Calculated properties

crystal & space group & system & method & remark & result & expt. \\
\hline
HfOS & #198 & - & PBEsol & without LO-TO splitting & maximum zone-center phonon frequency (no LO-TO splitting) 606 1/cm & - \\
zinc-blende BeSe & F-43m & at 10 GPa & GFN1-xTB (tight binding) & without LO-TO splitting & maximum zone-center phonon frequency (no LO-TO splitting) 629 1/cm & BeSe (F-43m): highest zone-centre phonon 501 cm⁻¹ (film, Raman scattering) \\
WTaN2 & P3m1 & on the lattice of WMoN2 & vdW-DF-cx & - & mean density of states in a window of roughly ±0.2 eV centred on E$_{F}$ 0.752 states/eV per atom; Fermi-surface average of v$_{F}$ 2.687 10⁵ m/s & - \\
CaCd2As2 & P-3m1 & - & PET-OMAD-S (machine-learned potential) & without LO-TO splitting & maximum zone-center phonon frequency (no LO-TO splitting) 188 1/cm & - \\
LaRu3B2 & P6/mmm & - & PBEsol & - & V/N 13 A^3/atom & volume 13.63 Å³/atom (diffraction) \\
defect chalcopyrite CdGa$_{2}$Te$_{4}$ & - & - & SCAN & doubtful & electron effective mass m* 0.32 m₀ & - \\
MgZn$_{2}$O$_{3}$ & #139 & - & SevenNet-0 (machine-learned potential) & - & V/N 10 A^3/atom & - \\
V & #229 & - & r2SCAN & - & V/N 13 A^3/atom & volume 13.86 Å³/atom (diffraction) \\
Nb & - & +1.5% (001) biaxial strain, out-of-plane dimension fixed & PBEsol & doubtful & E$_{strain}$ 9.730 meV/atom & - \\
Hf$_{2}$NbCN$_{2}$ & #156 & in the Hf$_{2}$ZrCN$_{2}$ lattice & PBEsol & - & ρλ product along [001] 13.46 10⁻¹⁶ Ω m² & - \\
CaHg & #166 & - & LDA & - & mean density of states in a window of roughly ±0.4 eV centred on E$_{F}$ 0.575 states/eV per atom & - \\
ceria (CeO$_{2}$) & - & (001) in-plane biaxial strain of -2% & r2SCAN & without LO-TO splitting & maximum zone-center phonon frequency (no LO-TO splitting) 470 1/cm & unstrained CeO2 (fluorite, Fm-3m): highest zone-centre phonon 465 cm⁻¹ \\
K2NaInF6 & Fm-3m & - & CHGNet 0.3.0 (machine-learned potential) & - & V/N 17 A^3/atom & - \\
TaGaN$_{2}$ & #156 & in the TaAlN$_{2}$ lattice & r²SCAN+D3(BJ)-ATM & - & mean density of states in a window of roughly ±0.2 eV centred on E$_{F}$ 0.403 states/eV per atom; Fermi-surface average of v$_{F}$ 3.953 10⁵ m/s; direction-averaged Drude plasma frequency 4.014 eV; unscreened plasma energy in the basal plane 3.592 eV; c-axis Drude plasma frequency 4.746 eV; orientation-averaged ρλ product 13.23 10⁻¹⁶ Ω m² & - \\
L12 Ag3Mg & Pm-3m & - & WC & doubtful & mean density of states in a window of roughly ±0.2 eV centred on E$_{F}$ 0.279 states/eV per atom & - \\
ScInAlN$_{3}$ & #156 & - & r2SCAN & - & computed E$_{g}$^dir 2.672 eV & - \\